Computed values

C10H9BrO3 (P21) was studied in r²SCAN+rVV10, where its cell volume per atom equals 10.4 A^3/atom. In experiments on it, the volume is 10.93 Å³/atom (173 K, diffraction).
Within r2SCAN, Mg6InGa5 (Immm) is found to have a cell volume per atom of 19.2 A^3/atom.
monoclinic Na2CuP4O12 (C2/c, no. 15) was studied in r2SCAN, where its cell volume per atom equals 12.8 A^3/atom. Experiment gives it a volume of 12.63 Å³/atom (diffraction).
Sr2Pt2Ge (C2/c) was studied in r2SCAN, where its cell volume per atom equals 23.4 A^3/atom.
Tl2PuTa3O12 (R-3m) was studied in r2SCAN, where its cell volume per atom equals 16.3 A^3/atom.
Within r²SCAN+rVV10, triclinic C10H7F3O3 (P-1, no. 2) is found to have a cell volume per atom of 9.6 A^3/atom. In the lab, it shows a volume of 10.09 Å³/atom (100 K, diffraction).
Within r2SCAN, tetragonal Cu-Al compound CuAl (I41/amd, no. 141) is found to have a cell volume per atom of 13.2 A^3/atom. In the lab, CuAl (C2/m) shows a volume of 14.03 Å³/atom (diffraction).
rhombohedral La2PtS (lanthanum platinum sulfide) (R-3m, no. 166) was studied in r²SCAN+rVV10, where its cell volume per atom equals 26.8 A^3/atom.
monoclinic Fe-Ni-Ir compound Fe2Ni3Ir (P21/m, no. 11) was studied in r2SCAN, where its cell volume per atom equals 11.8 A^3/atom.
monoclinic CsInSe2 (cesium indium selenide) (C2/c, no. 15) was studied in r²SCAN+rVV10, where its cell volume per atom equals 35.2 A^3/atom.
Within r2SCAN, tetragonal Ni-V-Al compound Ni2VAl (P4/mmm, no. 123) is found to have a cell volume per atom of 12.0 A^3/atom.
Within r2SCAN, hexagonal Sr-Cu-Au compound SrCu2Au3 (P6/mmm, no. 191) is found to have a cell volume per atom of 19.1 A^3/atom.
monoclinic Gd(OH)S (P21/m, no. 11) was studied in r2SCAN, where its cell volume per atom equals 16.1 A^3/atom.
orthorhombic Cr-Ni-Rh compound CrNi5Rh2 (Pbam, no. 55) was studied in r2SCAN, where its cell volume per atom equals 11.7 A^3/atom.
cubic Au-Al compound Au4Al (P213, no. 198) was studied in r2SCAN, where its cell volume per atom equals 17.0 A^3/atom. Experimentally, it has a volume of 16.59 Å³/atom (diffraction).
orthorhombic C2H2K2N8O5 (Pnna, no. 52) was studied in r²SCAN+rVV10, where its cell volume per atom equals 11.8 A^3/atom. Measurements on it find a volume of 12.18 Å³/atom (153 K, diffraction).
orthorhombic Th-Pt-Al compound Th3Pt4Al4 (Immm, no. 71) was studied in r2SCAN, where its cell volume per atom equals 20.1 A^3/atom.
Ba3Pd4Si4 (Immm) was studied in r2SCAN, where its cell volume per atom equals 22.9 A^3/atom.
Within r²SCAN+rVV10, C11H11NO3 (P-1) is found to have a cell volume per atom of 9.1 A^3/atom.
orthorhombic La2PdPtSi4 (lanthanum palladium platinum silicide) (Amm2, no. 38) was studied in r2SCAN, where its cell volume per atom equals 19.7 A^3/atom.
tetragonal Hf-Mo-Pd compound Hf6MoPd (I4/mmm, no. 139) was studied in r2SCAN, where its cell volume per atom equals 20.1 A^3/atom.
tetragonal NdRh4B4 (neodymium rhodium boride) (P42/nmc, no. 137) was studied in r2SCAN, where its cell volume per atom equals 11.9 A^3/atom.
cubic Mg-Rh-Pd-Cu compound MgRhPdCu (F-43m, no. 216) was studied in r2SCAN, where its cell volume per atom equals 13.9 A^3/atom.
hexagonal Sc-Al-Sn compound Sc5AlSn3 (P63/mcm, no. 193) was studied in r2SCAN, where its cell volume per atom equals 22.1 A^3/atom.